| formula | space group | case | theory | result | experiment |
|---|---|---|---|---|---|
| zinc-blende InSb | F-43m | - | DFT-PBE | G_VRH 19.48 GPa; E_VRH 49.79 GPa; elastic constant C11 55.00 GPa; elastic constant C12 28.56 GPa; elastic constant C44 25.27 GPa; ν (Hill average) 0.278 | shear modulus 22.1 GPa (isotropic average of measured elastic constants), Young's modulus 61.9 GPa (zincblende, isotropic polycrystal average), C11 67.2 GPa (single crystal, 298 K, adiabatic), C12 36.7 GPa (single crystal, 298 K, adiabatic), C44 30.27 GPa, Poisson's ratio 0.298 (isotropic average of measured elastic constants) |
| cubic BAs | - | under 12 GPa pressure | PET-OMAD-S (machine-learned potential) | G_VRH 117.6 GPa; E_VRH 290.3 GPa; elastic constant C11 296.8 GPa; elastic constant C12 125.2 GPa; elastic constant C44 145.2 GPa; ν (Hill average) 0.235 | BAs (F-43m) at ambient pressure: C44 173 GPa (single crystal, 295 K, picosecond interferometry); BAs (cubic, F-43m) at ambient pressure: shear modulus 128 GPa, Young's modulus 388 GPa (single crystal), C11 285 GPa (single crystal, 298 K), C12 79.5 GPa (single crystal, 298 K), Poisson's ratio 0.22 |
| Ti₂CuAl | P4/mmm, No. 123 | - | MACE-MPA-0 (machine-learned potential) | G_VRH 52.56 GPa; E_VRH 138.1 GPa; elastic constant C11 174.2 GPa; elastic constant C12 92.83 GPa; elastic constant C13 106.2 GPa; elastic constant C33 155.7 GPa | - |
| rock-salt CsCl | Fm-3m, No. 225 | - | DFT-PBEsol | G_VRH 6.71 GPa; E_VRH 17.49 GPa; elastic constant C11 34.37 GPa; elastic constant C12 5.06 GPa; elastic constant C44 3.73 GPa | CsCl (Pm-3m): shear modulus 10.1 GPa; CsCl (cubic, Pm-3m): Young's modulus 25 GPa (293 K, polycrystal average from single-crystal data) |
| TiNbAlC | P-6m2 | - | SevenNet-l3i5 (machine-learned potential) | G_VRH 68.81 GPa; E_VRH 179.2 GPa; elastic constant C11 244.2 GPa; elastic constant C12 111.2 GPa; elastic constant C13 102.4 GPa; elastic constant C33 238.3 GPa | - |
| calcite CaCO3 | R-3c | - | DFT-PBEsol | G_VRH 32.39 GPa; E_VRH 85.75 GPa; elastic constant C11 155.7 GPa; elastic constant C12 64.59 GPa; elastic constant C13 59.54 GPa | shear modulus 32.8 GPa (Brillouin spectroscopy), Young's modulus 84.3 GPa (calcite), C11 149.4 GPa (calcite), C12 55.78 GPa (calcite, single crystal, 300 K), C13 51.2 GPa (calcite, single crystal) |
| AlSb | - | under 2 GPa pressure | DFT-PBEsol | G_VRH 29.31 GPa; E_VRH 76.02 GPa; elastic constant C11 88.89 GPa; elastic constant C12 49.03 GPa; elastic constant C44 37.97 GPa | AlSb (F-43m) at ambient pressure: shear modulus 32.5 GPa (isotropic average), C11 87.7 GPa, C44 40.76 GPa; AlSb (cubic ZnS structure, F-43m) at ambient pressure: C12 44.3 GPa; AlSb (zincblende, F-43m) at ambient pressure: Young's modulus 79.4 GPa (isotropic polycrystal average) |
| LiAlTe2 | I-42d | - | PET-OMAD-S (machine-learned potential) | G_VRH 11.05 GPa; E_VRH 29.39 GPa; elastic constant C11 38.34 GPa; elastic constant C12 20.01 GPa; elastic constant C13 26.47 GPa; elastic constant C33 38.67 GPa | - |